Simulation summary

We ran DFT-PBE on a sheet of GeSb2Te4 (+1.5% biaxial strain in its plane) (remark: doubtful) and found that its E_vac − E_VBM is 4.66 eV. We ran MACE-MPA-0 (machine-learned potential) on Na3Ca2Cl7 (I4/mmm) and found that its mean atomic volume is 30.5 Å^3/atom. We ran DFT-PBE on ScAl3N4 (Cm) and found that its mean atomic volume is 11.6 Å^3/atom. When Zn2SSe (P3m1) ((0001) in-plane biaxial strain of +1.6%) is calculated with DFT-r2SCAN, the electron band mass is 0.16 m0. We ran GW (G0W0 from PBE) on cubic lanthanum aluminium oxide (Pm-3m) ((111) in-plane biaxial strain of +4.5%) and found that its calculated lowest direct bandgap is 4.458 eV. In the lab, unstrained LaAlO3 (R-3c) shows a band gap of 5.6 eV (single crystal, optical measurement). When YHf2Nb (Pmm2) is calculated with DFT-PBE, the calculated E_gap is 0.00 eV. We ran DFT-PBE on SnGe3 (R3m) (-2% uniaxial strain parallel to [0001]) and found that its DOS within ~0.2 eV of E_F is 0.080 states/eV per atom, its strain-induced change in total energy is 3.441 meV per atom and its uniaxial tensile stress (negative in compression) is -2.011 GPa. We ran DFT-PBEsol on AgCuIn4 (I422) ((110) in-plane biaxial strain of -1%) and found that its unit cell dimension a is 6.789 Å, its lattice parameter c is 5.291 Å, its theoretical density is 8.591 g/cc, its average distance from each atom to its closest neighbor is 2.803 Å, its shortest Cu–X distance (X in the first shell) is 2.646 Å and its maximum first-shell bond length around copper is 2.899 Å. We ran MACE-MPA-0 (machine-learned potential) on Li2SbNbO6 (R-3) (-0.75% uniaxial strain parallel to [0001]) (remark: without LO-TO splitting) and found that its ω_max(Γ) is 806 cm^-1. When Y2Ga2AlN5 (R-3m) is calculated with MACE-MPA-0 (machine-learned potential), the Hill-averaged shear modulus G_H is 64.13 GPa, the E_VRH is 171.5 GPa, the C11 is 289.2 GPa, the C12 is 129.7 GPa, the C13 is 85.60 GPa and the C33 is 404.8 GPa. When Y6ScAlN8 (R-3m) is calculated with PET-OMAD-S (machine-learned potential), the mean atomic volume is 13.1 Å^3/atom. When a two-dimensional crystal of TaWS4 (isotropic in-plane strain of +3%) is calculated with PW91, the calculated E_gap is 0.00 eV. When MnTiAsSb (P3m1) is calculated with DFT (LDA), the DOS within ~0.2 eV of E_F is 0.689 states/eV per atom, the mean Fermi velocity ⟨v_F⟩ is 3.316 10⁵ m/s, the spin polarisation in the vicinity of the Fermi level is 9.27 % and the largest on-site spin moment is 3.503 μB. We ran DFT-PBE on h-BN-type magnesium monoxide (+2.25% uniaxial strain parallel to [0001]) (remark: without LO-TO splitting) and found that its ω_max(Γ) is 502 cm^-1. As measured, unstrained MgO (rocksalt, Fm-3m) has a highest zone-centre phonon of 396 cm⁻¹ (single crystal, 300 K, infrared spectroscopic ellipsometry). We ran PET-MAD-S 1.6 (machine-learned potential) on PtSi (P63/mmc) (at 12 GPa) and found that its mean atomic volume is 14.9 Å^3/atom. In the lab, PtSi (Pnma) at ambient pressure shows a volume of 14.79 Å³/atom (diffraction). When tetragonal ZrOS (P4/nmm) (-3% uniaxial strain along [110]) is calculated with DFT-PBE (remark: without LO-TO splitting), the ω_max(Γ) is 595 cm^-1. We ran optB88-vdW on Mn3Co3Ni2N2 (P4mm) (remark: doubtful: it includes the strain energy of another functional's geometry) and found that its total energy with respect to the P-4m2-ordered phase is 19.87 meV per atom. When Ga4Al2P5As (Pmm2) is calculated with DFT-HSE06, the calculated lowest direct bandgap is 2.235 eV. When Zr10AlSi6Sn (P-31m) is calculated with DFT-r2SCAN, the enthalpy of formation is -0.71 eV/atom. We ran DFT-r2SCAN on NaSn2As2 (R-3m) (-1.2% uniaxial strain along [1-100]) and found that its DOS within ~0.2 eV of E_F is 0.279 states/eV per atom. We ran PET-OMAD-S (machine-learned potential) on InGaAlP3 (P3m1) and found that its mean atomic volume is 21.9 Å^3/atom. We ran DFT-PBEsol on Zr4Nb2C3N3 (P-3m1) (+3.6% uniaxial strain parallel to [11-20]) and found that its calculated E_gap is 0.00 eV. When Sr2TiSnO6 (Fm-3m) is calculated with DFT-PBEsol, the mean atomic volume is 12.6 Å^3/atom. When rock-salt scandium(III) nitride (Fm-3m) (-1.2% uniaxial strain parallel to [110]) is calculated with DFT-PBEsol, the softest optical mode frequency at q = 0 (negative if unstable) is 292.2 cm^-1. We ran DFT-PBE on ErZn5 (P6/mmm) (remark: doubtful) and found that its DOS within ~0.2 eV of E_F is 1.205 states/eV per atom. We ran DFT-PBEsol on SnGe3S2Se2 (Pm) (+2.4% axial strain along [010] at fixed cross-section) and found that its hole effective mass (harmonic mean over directions) is 0.658 m0. We ran HSE06@PBE on SnGeSi2O8 (Pm) and found that its calculated lowest direct bandgap is 3.841 eV. When 2H-carborundum (starting from the wurtzite structure) is calculated with DFT-r2SCAN (remark: doubtful: it includes the strain energy of another functional's geometry), the enthalpy of formation is -0.36 eV/atom. When SiC (phase not stated) is measured, the formation enthalpy is -65.3 kJ/mol, or -0.338 eV/atom (298 K, marked uncertain). When Zr3S2Se4 (P-3m1) is calculated with RPBE, the calculated E_gap is 0.20 eV. When RbAlO2 (rubidium aluminate) (Fd-3m) ((001) in-plane biaxial strain of +2.4%) is calculated with PET-OMAD-S (machine-learned potential), the strain-induced change in total energy is 4.467 meV per atom and the average in-plane stress (tensile positive) is 1.772 GPa. When a two-dimensional crystal of MoSeTe is calculated with DFT-PBE, the enthalpy of formation is -0.35 eV/atom. When BNO4 (I-4) is calculated with GW (G0W0 from PBE), the calculated E_gap is 9.53 eV.